{"compound": "PdTe2", "space_group": "Pnnm", "method": "DFT (r2SCAN)", "ρ [g/cm³]": 7.730, "mean nearest-neighbour (NN) spacing [angstrom]": 2.761, "length of lattice vector a [angstrom]": 5.527, "lattice parameter b [angstrom]": 6.765, "cell length c [angstrom]": 4.155, "average Pd-site bond length (6 nearest neighbors) [angstrom]": 2.768, "observed": "PdTe2 (Cd(OH)2 (C6) type, P-3m1): density 8.3 g/cm³ (single crystal, X-ray density)"}
{"compound": "Sr3Mg2CoO6", "space_group": "No. 5", "method": "AM05", "calculated E_gap [eV]": 0.16}
{"compound": "hexagonal-diamond Ge", "space_group": "P63/mmc", "method": "vdW-DF3-opt2", "remark": "without LO-TO splitting", "maximum zone-center phonon frequency (no LO-TO splitting) [1/cm]": 287, "observed": "highest zone-centre phonon 299 cm⁻¹ (4-layer polytype, powder, Raman)"}
{"compound": "TiO3", "space_group": "No. 166", "method": "DFT (PBEsol)", "average volume per atom [Å³/atom]": 14.0}
{"compound": "InAl3As2Sb2", "space_group": "No. 160", "system": "at 1.5 GPa", "method": "DFT (PBEsol)", "remark": "without LO-TO splitting", "maximum zone-center phonon frequency (no LO-TO splitting) [1/cm]": 370}
{"compound": "Nb2WVC4", "space_group": "No. 156", "method": "DFT (PBEsol)", "remark": "without LO-TO splitting", "maximum zone-center phonon frequency (no LO-TO splitting) [1/cm]": 716}
{"compound": "Al3BN4", "space_group": "No. 215", "system": "at 1.5 GPa", "method": "rMGGAC", "calculated E_gap [eV]": 4.19}
{"compound": "antiperovskite Ca3SnO", "space_group": "Pm-3m", "system": "+2.25% biaxial strain in the (110) plane, other dimensions held", "method": "PET-OMat-S+D3(BJ) (machine-learned potential)", "ΔE vs. the undeformed cell [meV per atom]": 9.946, "mean in-plane stress σ∥ (positive = tensile) [GPa]": 3.073}
{"compound": "MgCdHgTe3", "space_group": "No. 115", "method": "DFT (PBEsol)", "bulk modulus [GPa]": 40}
{"compound": "Cu2Ag2Zn", "space_group": "No. 139", "system": "on the lattice of Pd2Ag2Zn", "method": "optB86b-vdW", "calculated E_gap [eV]": 0.00}
{"compound": "Ti2Si3C5", "space_group": "R3m", "method": "DFT (PBEsol)", "electron band mass [m₀]": 0.96}
{"compound": "rhombohedral graphite (C)", "space_group": "No. 166", "system": "-2.4% biaxial strain in the (0001) plane, other dimensions held", "method": "r²SCAN+rVV10", "mean nearest-neighbour (NN) spacing [angstrom]": 1.385, "shortest C–neighbor distance in the first coordination shell [angstrom]": 1.385, "maximum first-shell bond length around carbon [angstrom]": 1.385}